DFT results

Compound, Space group, Case, Method, Remark, Result, experiment
3C-carborundum, F-43m, "+2% uniaxial strain along [001], other dimensions held", MACE-MPA-0 (machine-learned potential), without LO-TO splitting, highest zone-center phonon frequency 728 cm-1, "unstrained SiC (3C (zinc blende), F-43m): highest zone-centre phonon = 797.5 cm⁻¹ (292 K, FTIR reflectance)"
alpha-plumbous oxide, -, -, HSE, -, calculated band gap 2.00 eV, "band gap = 1.94 eV (300 K, optical absorption)"
Co3Al2GeO8, Imm2, -2.25% uniaxial strain along [100], GGA-PBEsol, -, longest distance from Ge to its first shell of neighbours 1.842 Å; mean transverse strain 0.604 %, -
Pb3Hf2TiO9, P4/mmm, at 4 GPa, MS2, -, volume 13.0 Å³/atom, -
SnAsBr, P3m1, -, HSE, -, calculated band gap 0.85 eV, -
Li2VNbO6, R-3, -, MACE-MPA-0+D3(BJ) (machine-learned potential), -, volume 10.1 Å³/atom, -
Ti4NbN5, Immm, -, DFT-LDA, doubtful: it includes the strain energy of another functional's geometry, formation energy -2.00 eV/atom, -
Co3Pt2, C2/m, -, GGA-PBEsol, -, volume 12.4 Å³/atom, -
Ca2FeSnO6, P4/mmm, -, DFT-LDA, -, largest spin moment on one atom 2.762 μB, -
ZrSnSe4, -, sheet, HSEsol, "doubtful: the step to a band edge, which was taken from another method's bands, may not hold here", electron affinity 6.29 eV, -
GeSi2, Cm, -0.75% uniaxial strain along [001], Tersoff (force field), -, volume 20.8 Å³/atom, -
InS (indium(II) sulfide), P6_3/mmc, -, PBE+D3(BJ), -, shear modulus (Hill average) 16.26 GPa; Young's modulus (Hill average) 41.31 GPa; elastic constant C11 74.16 GPa; elastic constant C12 24.76 GPa; elastic constant C13 13.39 GPa, -